Computed values

Crystal; Symmetry; Case; Functional; Remark; Result; experiment
Hf3NiGe2; Pnma; (100) surface plane, 5.3 Å film; r2SCAN; -; work function 4.25 eV; -
MnFe6Al5; -; (010) film, about 12 Å thick ({110} on the underlying cubic axes), with Ga for the outermost Al; PBEsol; -; "DOS near EF (about ±0.2 eV) 1.088 states/eV per atom; near-EF spin polarization -17.13 %; highest spin magnetic moment among all atomic sites 1.982 μ_B"; -
BaAu3Ge; P4/nmm; -; HSE06; -; formation enthalpy -0.53 eV atom⁻¹; -
NiPd3Ti4; Cm; -; PBEsol; -; mean atomic volume 14.6 Å³ per atom; -
tetragonal Pt3Al; P4/mbm; Bi substituting for Pt (site 3 of 3), 1 in 24; PBEsol; -; DOS near EF (about ±0.4 eV) 0.427 states/eV per atom; -
YAuSi; P-6m2; (11-20) surface plane, 4.3 Å film; HSE06; doubtful: it includes the strain energy of another functional's geometry; γ_surf 1.46 J/m^2; -
TiCo; Pm-3m; vanadium substituting for Co, 1 in 16; PBEsol; doubtful; total spin magnetic moment of the cell 8.946 μ_B; -
V7W2Mo2; C2/m; (001) surface, 17.1 Å film; HSE06; -; work function 4.15 eV; -
Sc6ZnSe5; C2/m; (010) surface, 11.4 Å film; HSE06; -; DOS near EF (about ±0.2 eV) 0.377 states/eV per atom; -
K2OsO2Cl4; I4/mmm; (101) surface plane, 10.8 Å film; r2SCAN; -; γ_surf 0.08 J/m^2; -
CaPt2B2C; I4/mmm; neutral Pt interstitial, 30-atom cell; r2SCAN; -; DOS near EF (about ±0.4 eV) 0.173 states/eV per atom; -
Cd4HgSe2Te3; R3m; (010) surface plane, 4.5 Å film; PBEsol; -; E_vac − E_CBM 3.63 eV; -
Hf3Zr2V3N8; R3m; -; PBEsol; -; formation enthalpy -1.57 eV atom⁻¹; -
FrAuI2Cl; I4/mmm; -; HSE06; -; calculated band gap Eg 1.35 eV; -
W2Mo3S4Se6; Cm; neutral Se-on-W antisite defect (next to 2 S and 4 Se), 30-atom cell, from the pure elements; rMS-RPBEl; doubtful: it includes the strain energy of another functional's geometry; energy of formation 5.26 eV; -
CaPt6B2; P6/mmm; (10-11) surface plane, 7.2 Å film; HSE06; -; DOS near EF (about ±0.2 eV) 0.383 states/eV per atom; -
Sn2Si5C6Ge; R3m; -; PBEsol; -; bulk modulus B0 159 GPa; -
NaCrSe2; R3m; (11-20) surface plane, 9.3 Å film; rMS-RPBEl; -; IP 4.22 eV; -
Fe5Co3PtNi; P4mm; (110) surface plane, 3.8 Å film; PBEsol; -; "DOS near EF (about ±0.2 eV) 0.785 states/eV per atom; near-EF spin polarization -57.07 %; highest spin magnetic moment among all atomic sites 3.022 μ_B"; -
MgS; I-43m; -; HSE06; -; mean atomic volume 28.5 Å³ per atom; MgS (Fm-3m): volume 17.61 Å³/atom (diffraction)
CaTiIr2Ge; I-4m2; neutral Ir monovacancy, 25-atom cell; HISS; -; DOS near EF (about ±0.4 eV) 0.462 states/eV per atom; -
RaSr2F6; I4/mmm; -; r2SCAN; -; "length of lattice vector a 4.207 angstrom; lattice constant c 18.22 angstrom"; -
Mg2NbIr; F-43m; neutral Mg-on-Nb antisite, 64-atom cell, from the pure elements; PBEsol; -; energy of formation 0.68 eV; -
Ba2Cu4SnGe3; P-4m2; neutral Ba vacancy, 30-atom cell; r2SCAN; -; "average nearest-neighbor outward relaxation at the defect site -0.067 angstrom; maximum displacement of a host atom from its unrelaxed position 0.217 angstrom"; -
ZrTi3C2S2; P3m1; neutral Zr monovacancy, 32-atom cell; AM05; -; DOS near EF (about ±0.4 eV) 0.330 states/eV per atom; -
AuAg3In2; P3m1; Cd substituting for Ag (site 4 of 6), 1 in 24; SevenNet-0 (machine-learned potential); doubtful: it relaxed to a cell whose proportions differ from the given one's by over 8%; substitutional energy -0.19 eV; -
Au3Al; Fmmm; -; EAM (force field); -; mean atomic volume 17.0 Å³ per atom; -
NiWO4; P2/c; Sb substituting for Ni, 1 in 4; r2SCAN; not the ground state; "total spin magnetic moment of the cell 5 μ_B; highest spin magnetic moment among all atomic sites 1.607 μ_B"; -
ordered IrI0.5Br2.5; P1; -; rVV10; -; effective mass of electrons 0.88 m_0; -
RbLi2SbBr6; R-3; Pb substituting for Sb, 1 in 4; r2SCAN+rVV10; -; "total spin magnetic moment of the cell 1 μ_B; highest spin magnetic moment among all atomic sites 0.172 μ_B"; -
YFeIrSi2; I-4m2; Mn substituting for Fe, 1 in 5; PBEsol; -; substitutional energy 0.27 eV; -
CrFe3Co4; Fmm2; -; MEAM (force field); -; mean atomic volume 11.5 Å³ per atom; -